Cu₆SbAsS₈ (Pm) (+2.4% biaxial strain in the (100) plane) was studied in PBE, where its volume equals 20.0 Å³ per atom.
Within CHGNet 0.3.0 (machine-learned potential), epsilon-bismuth oxide (+1% biaxial strain in the (100) plane) is found to have a volume of 17.5 Å³ per atom. As measured, unstrained Bi2O3 (Pccn) has a volume of 17.62 Å³/atom (293 K, diffraction).
Within PBEsol, Zn2HfSiO6 (R3) is found to have a volume of 9.9 Å³ per atom.
Li₃Ge₂ (P4/mbm) was studied in PBE, where its formation energy per atom equals -0.29 eV/atom.
Within EAM (force field), Co2PtNi2 (R3m) (+3.6% biaxial strain in the (11-20) plane) is found to have a volume of 12.3 Å³ per atom.
Ni₇Co₂Fe₃ (Pmmm) (-1% biaxial strain in the (001) plane) was studied in MACE-MPA-0 (machine-learned potential), where its strain energy per atom equals 1.926 meV/atom and its mean biaxial stress (tension positive) equals -2.819 GPa.
Within r²SCAN, Hf₂ScKO₆ (Amm2) is found to have a cell parameter a of 8.162 Å, a unit-cell edge length b of 5.675 Å, a lattice constant c of 5.948 Å, a theoretical density of 6.473 g/cc and a nearest-neighbor distance averaged over all atoms of 2.085 Å.
AgTi₂ (I4/mmm) was studied in LDA (remark: without LO-TO splitting), where its highest Γ-point phonon frequency equals 298 1/cm.
ordered Hf₀.₅Zr₀.₅GeO₄ (I4̄) (at 2.5 GPa) was studied in PBE, where its volume equals 10.6 Å³ per atom.
Within PBEsol, Fe6GaSb (P-6m2) (spins ferromagnetic) is found to have a magnetic moment per atom of 1.69 μ_B/atom.
orthorhombic tin selenide (Pnma) was studied in LDA, where its volume equals 25.1 Å³ per atom. Measurements on SnSe (Fm-3m) find a volume of 27.27 Å³/atom (diffraction).
Within PBE, GeSiO4 (P3) (P3 order with 62% unlike pairs) is found to have a formation energy per atom of -2.19 eV/atom.
MnRu3 (Cmmm) was studied in WC, where its N(E) within ~0.2 eV of EF equals 1.771 states/eV per atom, its mean magnitude of the group velocity on the Fermi surface equals 2.773 10⁵ m/s, its degree of spin polarisation around EF equals 15.32 % and its largest on-site spin moment equals 2.893 μB.
ordered Mo₀.₇₅W₀.₂₅Te₂ (Imm2) (-2% biaxial strain in the (010) plane) was studied in rev-vdW-DF2, where its calculated lowest direct band-gap energy E_dir equals 0.840 eV.
Within PBE, GaMn₂B₂ (Cmmm) is found to have a formation energy per atom of -0.31 eV/atom.
Within PBE+U, Mn₂VO₆ (Cmce) is found to have a largest on-site spin moment of 4.000 μB.